DFT results

When ordered Ge0.75Si0.25 (P-6m2, hexagonal) (uniaxial ε_[0001] = +2%, ε⊥ = 0) is calculated with PBEsol, the strain-induced change in total energy is 4.445 meV atom⁻¹ and the σ_uniaxial (tensile > 0) is 3.212 GPa.
We ran r²SCAN on TaNbS5 (tantalum niobium sulfide) (P2/m, monoclinic) and found that its mass per unit volume is 4.081 g cm⁻³, its mean nearest-neighbour distance is 2.333 angstrom, its a is 4.963 angstrom, its unit-cell parameter b is 9.435 angstrom, its lattice parameter c is 7.939 angstrom and its angle between the a and c axes of the conventional cell is 108.1 °.
When γ-MgH2 ((001) biaxial strain, ε = +2%) is calculated with PBE, the average volume per atom is 10.3 A^3/atom. When unstrained MgH2 (P42/mnm) is measured, the volume is 10.27 Å³/atom (diffraction).
When Cu2YPS2 (I4/mmm, tetragonal) is calculated with rSCAN (remark: doubtful: it includes the strain energy of another functional's geometry), the formation enthalpy is -0.66 eV/atom.
When ordered MgGe0.5Si0.5O3 (R3, rhombohedral) is calculated with SevenNet-0 (machine-learned potential), the elastic stiffness coefficient c44 is 75.52 GPa, the Poisson's ratio (Hill) is 0.274, the isotropic aggregate VP is 8.417 km/s, the polycrystalline shear wave velocity is 4.696 km/s and the θD from elastic constants is 732.8 K.
When ordered Ge0.125Si0.875 (R3, rhombohedral) ((0001) biaxial strain, ε = -0.5%) is calculated with Tersoff (force field), the average volume per atom is 18.5 A^3/atom.
We ran EAM (force field) on Fe5Pt3 intermetallic (Im-3m, cubic) and found that its lowest zone-centre optic mode frequency (negative when imaginary) is 78.56 cm^-1.
When a sheet of SnSe2 (tin selenide) (same cell size and shape as SnS2) is calculated with HSE03, the calculated band gap is 1.05 eV.
We ran PBE on ordered Mg0.75Zn0.25O (R-3m, rhombohedral) and found that its ΔE (vs. R3m phase) is -62.16 meV atom⁻¹.
When LiSrGaP2 (I-4m2) (-1% uniaxial strain along [110]) is calculated with HSE06@PBE, the calculated band gap is 1.40 eV.
We ran SevenNet-0 (machine-learned potential) on a sheet of FeS (on the lattice of FeSe) (remark: without LO-TO splitting) and found that its top zone-centre optical mode is 383 cm^-1.
We ran PBEsol on Y2PTe2S (P-3m1, trigonal) and found that its average volume per atom is 23.7 A^3/atom.
When a sheet of NiSbS3 is calculated with revPBE, the conduction band minimum below the vacuum level is 4.70 eV.
When a sheet of GeBi2Te4 is calculated with HSE06, the calculated band gap is 0.73 eV.
We ran PBEsol on SnGe7 (P3m1) and found that its a is 4.079 angstrom, its lattice parameter c is 13.44 angstrom, its mass per unit volume is 5.378 g cm⁻³ and its mean nearest-neighbour distance is 2.482 angstrom.
When HfGeSi2O8 (I-4m2) is calculated with PBE0, the calculated band gap is 4.00 eV.
When ordered MnSe0.5Te0.5 (P-6m2, hexagonal) ((0001) biaxial strain, ε = -1.2%) is calculated with PBE, the average volume per atom is 20.8 A^3/atom.
When V7Os6C8 (P6/m) is calculated with PBE, the calculated gap between occupied and unoccupied bands at the sampled k-points (may overestimate the band gap, reported as 0 below 0.1 eV) is 0.00 eV.
When SnSe (tin selenide) (Cmcm, orthorhombic) (uniaxial [100] strain of -1%) is calculated with rVV10, the a is 4.280 angstrom, the unit-cell parameter b is 12.01 angstrom, the lattice parameter c is 4.373 angstrom, the mass per unit volume is 5.843 g cm⁻³, the mean nearest-neighbour distance is 2.769 angstrom and the minimum first-shell coordination distance d_min of Se is 2.769 angstrom. In the lab, unstrained SnSe (Pnma) shows a density of 6.18 g/cm³ (theoretical (fully dense) density).
When Ga2EuS2Se2 (Pm, monoclinic) (ε_biax = +3% in the (001) plane, all other strains zero) is calculated with PBE, the net magnetic moment μ is 1.00 μB per atom.
We ran vdW-DF on La2YTi3O9 (lanthanum yttrium titanium oxide) (P-3m1, trigonal) (at 6 gigapascals) and found that its calculated band gap is 0.00 eV.
When TiSi3O8 (P-4, tetragonal) is calculated with LDA, the calculated band gap is 4.18 eV.
When a sheet of ordered MoSe1.5S0.5 is calculated with PBE, the mean nearest-neighbour distance is 2.477 angstrom, the separation of the outermost nuclei along the surface normal is 3.395 angstrom, the a is 3.285 angstrom, the unit-cell parameter b is 5.686 angstrom and the average Mo-site bond length (6 nearest neighbors) is 2.510 angstrom.
We ran LDA on RbCu4S3 (rubidium copper sulfide) (P4/mmm, tetragonal) and found that its near-Fermi-level density of states (DOS, window half-width ≈ 0.2 eV) is 0.501 states/eV per atom.
We ran CHGNet 0.3.0 (machine-learned potential) on PbHfO3 (lead hafnium oxide) (Pbam, orthorhombic) (uniaxial [010] strain of +0.5%) and found that its strain-induced change in total energy is 0.166 meV atom⁻¹ and its σ_uniaxial (tensile > 0) is 0.736 GPa.
We ran HSE06@PBE on Al4O5 (Cmcm) (at 2.5 GPa) and found that its calculated band gap is 1.75 eV.
When ZrTi3Si2Ge2 (Pm) (-1% biaxial strain in the (001) plane) is calculated with r²SCAN, the maximum distance from Ge to its first-shell neighbors is 2.859 angstrom and the εzz (z normal to the (001) plane) is 0.929 %.
We ran PBE0@PBE on Ge3Si3N8 (Imm2) (+1% biaxial strain in the (001) plane) and found that its calculated band gap is 4.09 eV.
When HfTa3Si4 (Pm) is calculated with PET-OMAD-S (machine-learned potential), the compression modulus is 176 GPa.
We ran PET-MAD-S 1.6 (machine-learned potential) on TaGeC2 (P63mc, hexagonal) and found that its elastic stiffness coefficient c44 is 64.56 GPa, its Poisson's ratio (Hill) is 0.266, its isotropic aggregate VP is 5.875 km/s, its polycrystalline shear wave velocity is 3.319 km/s and its θD from elastic constants is 465.0 K.
We ran r²SCAN on RuCoPtAg intermetallic (Pmmm, orthorhombic) (at 4.5 gigapascals) and found that its near-Fermi-level density of states (DOS, window half-width ≈ 0.2 eV) is 0.752 states/eV per atom, its ⟨vF⟩ is 3.885 10⁵ m/s, its DOS spin polarization near EF is -57.23 % and its maximum spin magnetic moment on a single atom is 2.216 μ_B.
When AlBNP (P-6m2, hexagonal) is calculated with r2SCAN+D3(BJ), the average volume per atom is 15.6 A^3/atom.